First-principles data

Within PBE+D3(BJ), α-hafnium nitride bromide (pressure: 8 GPa) is found to have a length of lattice vector a of 3.487 angstrom, a lattice parameter b of 4.059 angstrom, a c of 7.727 angstrom, a crystallographic density Dx of 8.271 g/cm3, a mean nearest-neighbour (NN) spacing of 2.283 angstrom and a d_min(Hf–first shell) of 2.093 angstrom. In experiments on HfNBr (Pmmn), a = 3.561, b = 4.117, c = 8.644 Å (diffraction, on the paper's own axes).